Calculated properties

| formula | symmetry | system | experiment | method | cell volume per atom [Å^3/atom] |
|---|---|---|---|---|---|
| NbAu2 | P6/mmm | (0001) in-plane biaxial strain of +2% | unstrained NbAu2 (P6/mmm): volume 16.89 Å³/atom (diffraction) | DFT (PBEsol) | 17.3 |